Simulation summary

- orthorhombic Se in C222₁, [010] axis strained uniaxially by -3%: LDA (remark: doubtful: it relaxed to a cell whose proportions differ from the given one's by over 8%) cell volume per atom 24.8 A^3/atom; vs observed: unstrained Se (P21/c): volume = 29.81 Å³/atom (299 K, diffraction)
- cubic KTaO₃: HSE06 cell volume per atom 12.7 A^3/atom; vs observed: volume = 12.69 Å³/atom (298 K, diffraction)
- Fe3Pd2Ni in Imma, +1.6% biaxial strain in the (001) plane: r2SCAN cell volume per atom 13.0 A^3/atom
- 15R-ZnS: r2SCAN cell volume per atom 19.6 A^3/atom; vs observed: volume = 19.85 Å³/atom (15-layer polytype, diffraction)
- monoclinic C₁₆H₂₈N₂O₂Zn in C2: r2SCAN+D3(BJ) (remark: doubtful: the cell isn't fully relaxed) cell volume per atom 8.5 A^3/atom; vs observed: volume = 8.84 Å³/atom (110 K, diffraction)
- orthorhombic perovskite YScO₃, [001] axis strained uniaxially by -2%: r2SCAN cell volume per atom 12.2 A^3/atom
- trigonal TiSnS₂Se₂ in P-3m1: SCAN+rVV10 cell volume per atom 22.8 A^3/atom
- 1T-PdSe₂, [1-100] axis strained uniaxially by -1%: WC cell volume per atom 19.7 A^3/atom; vs observed: unstrained PdSe2 (Pbca): volume = 21.20 Å³/atom (diffraction)
- triclinic As₂S₃ in P-1: rev-vdW-DF2 cell volume per atom 24.3 A^3/atom; vs observed: volume = 24.42 Å³/atom (diffraction)
- tetragonal WCu₈ in I4/mmm: PBEsol cell volume per atom 12.0 A^3/atom
- β-TeO₂ in Pbca, [001] axis strained uniaxially by -0.8%: r2SCAN+D3(BJ) cell volume per atom 15.1 A^3/atom; vs observed: unstrained TeO2 (Pbca): volume = 15.36 Å³/atom (diffraction)
- tetragonal Pb₂BiTaO₆ in P4/mmm, external pressure of 4 GPa: MACE-MPA-0 (machine-learned potential) cell volume per atom 15.1 A^3/atom
- Ni2Pd4Cu3Sn3 in P3m1, at 4 GPa: r2SCAN cell volume per atom 14.4 A^3/atom
- monoclinic CuAuBi₂Te₆ in Cm, [001] axis strained uniaxially by +0.8%: HSE06 cell volume per atom 33.6 A^3/atom
- tetragonal ordered LaP₀.₂Sb₀.₈ in I4/mmm, +1.2% isotropic strain within the (001) plane: PBEsol cell volume per atom 32.9 A^3/atom
- tetragonal La₂Zn₅Al₃ in P-4m2: PBEsol cell volume per atom 19.4 A^3/atom